cadmium zinc telluride Cd3ZnTe4 [#6] by hybrid DFT (HSE06) => calculated largest gap near E_F 1.589 eV, calculated HOMO-LUMO energy gap ΔE_HL 1.589 eV
CuGeO3, V_Cu^0 center in a sheet, 30-atom cell by hybrid DFT (HSE06) (remark: not the ground state; doubtful) => calculated largest gap near E_F 1.913 eV
Cs2BiCl5 [I4mm], neutral Cs vacancy, 32-atom cell by MVS => calculated largest gap near E_F 4.023 eV, calculated HOMO-LUMO energy gap ΔE_HL 0.000 eV
chalcopyrite ZnSiAs2, Ir_Si center, 1 in 8 by DFT (r2SCAN) (remark: doubtful) => calculated largest gap near E_F 0.307 eV; vs measured: undoped ZnSiAs2 (chalcopyrite, I-42d): band gap = 1.7 eV (300 K, direct)
KH2CoPO5 [#31], P_Co^0 center, 40-atom cell by DFT (r2SCAN) (remark: doubtful) => calculated largest gap near E_F 0.739 eV, calculated HOMO-LUMO energy gap ΔE_HL 0.252 eV
eulytine (Bi4Si3O12), Co_Si center, 1 in 6 by evGW0@r2SCAN (remark: doubtful) => calculated largest gap near E_F 3.630 eV; vs measured: undoped Bi4Si3O12 (I-43d): optical gap = 4.35 eV (single crystal, transmission cut-off wavelength)
HgB2SnO6 [R-3], neutral O vacancy, 40-atom cell by evGW0@r2SCAN => calculated largest gap near E_F 3.660 eV, calculated HOMO-LUMO energy gap ΔE_HL 3.660 eV
rubidium sodium thallium fluoride Rb2NaTlF6 [#225] by hybrid DFT (HSE06) => calculated largest gap near E_F 5.702 eV, calculated HOMO-LUMO energy gap ΔE_HL 5.702 eV
magnesium zinc oxide Mg3ZnO4 [#44], Cu_i^0 center, 32-atom cell by hybrid DFT (HSE06) => calculated largest gap near E_F 2.917 eV, calculated HOMO-LUMO energy gap ΔE_HL 0.000 eV
titanium gallium fluoride TiGa2F8 [#12] by LDA+U => calculated largest gap near E_F 2.530 eV, calculated HOMO-LUMO energy gap ΔE_HL 2.530 eV
Cd4Mg2S3Se3 [#156], V_Se^0 center (next to 1 Cd and 3 Mg), 48-atom cell by hybrid DFT (HSE06) => calculated largest gap near E_F 1.834 eV, calculated HOMO-LUMO energy gap ΔE_HL 1.834 eV
AlIn3As2Sb2 [#1] by r2SCAN0 => calculated largest gap near E_F 1.502 eV, calculated HOMO-LUMO energy gap ΔE_HL 1.502 eV